Computed values

* AlAgS2 [#166], -3.6% uniaxial strain along [1-100]: HSE calculated VBM–CBM gap 2.50 eV; vs measured: unstrained AlAgS2 (chalcopyrite, I-42d): band gap 3.13 eV
* InGd2 [#194]: HISS calculated VBM–CBM gap 0.00 eV
* AlGa2P2As [#119], at 1 GPa: B3PW91 calculated VBM–CBM gap 2.56 eV
* CdCu2SiS4 [#121]: AK13 calculated VBM–CBM gap 2.00 eV; vs measured: CdCu2SiS4 (orthorhombic, Pmn21): band gap 2.45 eV
* Zn2CuMg [#119], on the lattice of MgAgZn2: HSE calculated VBM–CBM gap 0.00 eV
* 3R-TaS2 [#160]: rev-vdW-DF2 calculated VBM–CBM gap 0.00 eV
* ScAlO3 [P21/m]: HSE calculated VBM–CBM gap 6.80 eV
* PdMoZr2 [#123], on the lattice of Ti2MoPd: HSE calculated VBM–CBM gap 0.00 eV
* NiPtF6 [R-3], +1.5% biaxial strain in the (10-10) plane, other dimensions held: B1WC calculated VBM–CBM gap 3.62 eV
* Ga2Si2O7 [#12], on the lattice of In2Si2O7: HSE calculated VBM–CBM gap 3.88 eV
* Co2C [#58], -2.25% biaxial strain in the (001) plane: GGA-PBEsol calculated VBM–CBM gap 0.00 eV
* ceria (CeO2) [Fm-3m], -2.4% biaxial strain in the (001) plane: r²SCAN calculated VBM–CBM gap 2.23 eV; vs measured: unstrained CeO2 (fluorite, Fm-3m): band gap 3.2 eV (single crystal, UV-visible absorption)
* K2NaOI [P4/mmm]: rSCAN calculated VBM–CBM gap 1.70 eV
* AuFeF6 [#148]: DFT-LDA calculated VBM–CBM gap 0.21 eV
* CaSr3S4 [P4/mmm], +3% biaxial strain in the (100) plane: r²SCAN calculated VBM–CBM gap 2.84 eV
* zinc-blende InP [F-43m], +5.4% shear strain between [001] and [110]: HSE calculated VBM–CBM gap 1.15 eV; vs measured: unstrained InP (sphalerite, F-43m): band gap 1.35 eV (at Γ)
* HfSr4Ge3O12 [#2]: HSE calculated VBM–CBM gap 4.03 eV
* In2CuCa [#63], at 2 GPa: vdW-DF-cx calculated VBM–CBM gap 0.00 eV
* B7P2As3Sb2 [#160], +3.6% biaxial strain in the (11-20) plane, other dimensions held: HSE calculated VBM–CBM gap 0.79 eV
* HgW8 [#139], +3.6% uniaxial strain along [001]: HSE calculated VBM–CBM gap 0.00 eV
* AgMgBa [#139]: HSE calculated VBM–CBM gap 0.00 eV
* spinel CdIn2O4 [Fd-3m], +0.5% uniaxial strain along [001]: r2SCAN+D4 calculated VBM–CBM gap 1.59 eV
* PtAg3 [Pm-3m], +2% uniaxial strain along [001]: DFT-LDA calculated VBM–CBM gap 0.00 eV
* YN [#194], +3% shear strain between [1-100] and [11-20]: HSE calculated VBM–CBM gap 1.68 eV; vs measured: unstrained YN (Fm-3m): band gap 1.5 eV
* GaCoRuGe [#216]: HSE calculated VBM–CBM gap 0.00 eV
* Mo3TaCN [#8]: HSE calculated VBM–CBM gap 0.00 eV
* Tl2YLaS4 [#10]: HSE calculated VBM–CBM gap 2.25 eV
* Al3NPAs [#44], -1% biaxial strain in the (001) plane: vdW-DF3-opt2 calculated VBM–CBM gap 0.25 eV
* InLu2F7 [#65]: HSE calculated VBM–CBM gap 5.12 eV
* ordered Cd0.2Zn0.8Se0.4Te0.6 [#160]: GGA-PBEsol calculated VBM–CBM gap 0.58 eV
* zincblende GaN [#216], at 8 GPa: HSE calculated VBM–CBM gap 3.34 eV; vs measured: GaN (zincblende, F-43m) at ambient pressure: band gap 3.3 eV (0 K, direct)
* AgBi3S6 [P-1], -1.6% uniaxial strain along [010]: HSE calculated VBM–CBM gap 0.00 eV